Calculated properties

Calculations on willemite-II silicon nitride (No. 220) (at 10 GPa) with DFT-PBE (remark: without LO-TO splitting) yield a top zone-centre optical mode of 950 cm-1. Experimentally, Si3N4 (beta, P63/m) at ambient pressure has a highest zone-centre phonon of 1045 cm⁻¹ (ceramic, 300 K, micro-Raman). With DFT-PBE, we obtain for orthorhombic SnPb₂S₃ (No. 71) (+4.5% biaxial strain in the (001) plane, other dimensions held) (remark: without LO-TO splitting) a top zone-centre optical mode of 182 cm-1. Calculations on ZrN (P63/mmc) (-1% uniaxial strain along [0001]) with SevenNet-l3i5 (machine-learned potential) (remark: without LO-TO splitting) yield a top zone-centre optical mode of 743 cm-1. Calculations on Na2TiMoO6 (R3) with PET-OMAD-S (machine-learned potential) (remark: without LO-TO splitting) yield a top zone-centre optical mode of 897 cm-1. Calculations on fluorite-type nickel disilicide (+1.5% biaxial strain in the (001) plane) with PET-MAD-S 1.6 (machine-learned potential) (remark: without LO-TO splitting) yield a top zone-centre optical mode of 345 cm-1. Calculations on orthorhombic ordered AlP₀.₇₅As₀.₂₅ (No. 25) with DFT (LDA) (remark: without LO-TO splitting) yield a top zone-centre optical mode of 439 cm-1. With MACE-MPA-0 (machine-learned potential), we obtain for gamma-titanium aluminide (No. 123) (+1% uniaxial strain along [100]) (remark: without LO-TO splitting) a top zone-centre optical mode of 276 cm-1. With PET-MAD-S 1.6+D3(BJ) (machine-learned potential), we obtain for tetragonal ordered Ba₀.₅Ca₀.₅TiO₃ (No. 123) (+1% biaxial strain in the (001) plane) (remark: without LO-TO splitting) a top zone-centre optical mode of 787 cm-1. Calculations on OsAl2 (I4/mmm) (+1.6% biaxial strain in the (001) plane) with DFT-r2SCAN (remark: without LO-TO splitting) yield a top zone-centre optical mode of 469 cm-1. With PET-OMAD-S (machine-learned potential), we obtain for trigonal Ga₄Al₂N₅P (No. 156) (remark: without LO-TO splitting) a top zone-centre optical mode of 763 cm-1. Calculations on monoclinic ordered Zr₀.₅Hf₀.₅O₂ (No. 14) (-2.25% uniaxial strain along [001]) with MACE-MPA-0+D3(BJ) (machine-learned potential) (remark: without LO-TO splitting) yield a top zone-centre optical mode of 760 cm-1. With DFT-PBE, we obtain for rhombohedral TaWMoN₃ (No. 146) (+0.75% biaxial strain in the (0001) plane) (remark: without LO-TO splitting) a top zone-centre optical mode of 530 cm-1. Calculations on MoMnB8 (P2/m) with PET-OMat-S (machine-learned potential) (remark: without LO-TO splitting) yield a top zone-centre optical mode of 943 cm-1. Calculations on cubic AlN (aluminum nitride) (No. 225) (+1% uniaxial strain along [111]) with PBEsol+D3 (remark: without LO-TO splitting) yield a top zone-centre optical mode of 479 cm-1. Measurements on AlN (F-43m) find a highest zone-centre phonon of 646 cm⁻¹ (film, infrared spectroscopic ellipsometry). Calculations on SiGe5N8 (Pm) (+1.5% uniaxial strain along [001]) with PET-OMat-S (machine-learned potential) (remark: without LO-TO splitting) yield a top zone-centre optical mode of 906 cm-1. With DFT-PBEsol, we obtain for HfO2 (Pca21) (+3% biaxial strain in the (001) plane, other dimensions held) (remark: without LO-TO splitting) a top zone-centre optical mode of 695 cm-1. When unstrained HfO2 (monoclinic, P21/c) is measured, the highest zone-centre phonon is 774 cm⁻¹ (highest Raman-active mode, Raman spectroscopy). With DFT-PBEsol, we obtain for AgAu3O2 (R-3m) (remark: without LO-TO splitting) a top zone-centre optical mode of 565 cm-1. With PET-OMAD-S (machine-learned potential), we obtain for rhombohedral Zr₃Ta₂Nb₂N₇ (No. 160) (remark: without LO-TO splitting) a top zone-centre optical mode of 601 cm-1. Calculations on rhombohedral KLaO₂ (No. 166) with DFT (LDA) (remark: without LO-TO splitting) yield a top zone-centre optical mode of 422 cm-1. With PBE+D3(BJ), we obtain for hexagonal ordered In₀.₅Ga₀.₅S (No. 187) (remark: without LO-TO splitting) a top zone-centre optical mode of 332 cm-1. With SevenNet-0 (machine-learned potential), we obtain for Cs2LiSbI6 (Fm-3m) (+1.5% biaxial strain in the (001) plane) (remark: without LO-TO splitting) a top zone-centre optical mode of 178 cm-1. With SevenNet-l3i5+D3(BJ) (machine-learned potential), we obtain for rhombohedral ordered AlP₀.₅As₀.₅ (No. 160) (-1.5% uniaxial strain along [11-20]) (remark: without LO-TO splitting) a top zone-centre optical mode of 423 cm-1. With DFT-PBE, we obtain for a nanosheet of MoTe₂ (molybdenum ditelluride) (remark: without LO-TO splitting) a top zone-centre optical mode of 278 cm-1. With MACE-MPA-0 (machine-learned potential), we obtain for TiSiC2 (P3m1) (remark: without LO-TO splitting) a top zone-centre optical mode of 717 cm-1. Calculations on CdTe (cadmium telluride) with DFT-PBEsol (remark: without LO-TO splitting) yield a top zone-centre optical mode of 143 cm-1. As measured, CdTe (F-43m) has a highest zone-centre phonon of 141 cm⁻¹ (Raman scattering). Calculations on cubic Fe₃Pb (No. 225) with DFT-PBE (remark: without LO-TO splitting) yield a top zone-centre optical mode of 213 cm-1. Calculations on Pb2SnZrO6 (P4/mmm) with SevenNet-0 (machine-learned potential) (remark: without LO-TO splitting) yield a top zone-centre optical mode of 717 cm-1. With DFT-PBEsol, we obtain for trigonal ordered Ga₀.₅In₀.₅N (No. 156) (remark: without LO-TO splitting) a top zone-centre optical mode of 645 cm-1. With DFT-PBE, we obtain for orthorhombic ordered Sn₀.₂₅Ge₀.₇₅S₀.₅Se₀.₅ (No. 44) (remark: without LO-TO splitting) a top zone-centre optical mode of 243 cm-1. Calculations on hexagonal LiIO₃ (lithium iodate) (No. 173) with DFT-PBEsol (remark: without LO-TO splitting) yield a top zone-centre optical mode of 777 cm-1. Measurements on LiIO3 (P63) find a highest zone-centre phonon of 848 cm⁻¹ (single crystal, E1 polar mode, Raman). Calculations on rock-salt erbium monosulfide with DFT-PBE (remark: not the ground state; without LO-TO splitting) yield a top zone-centre optical mode of 242 cm-1. Calculations on trigonal MgCd₂Te₃ (No. 156) (+1% biaxial strain in the (0001) plane) with DFT-PBEsol (remark: without LO-TO splitting) yield a top zone-centre optical mode of 253 cm-1.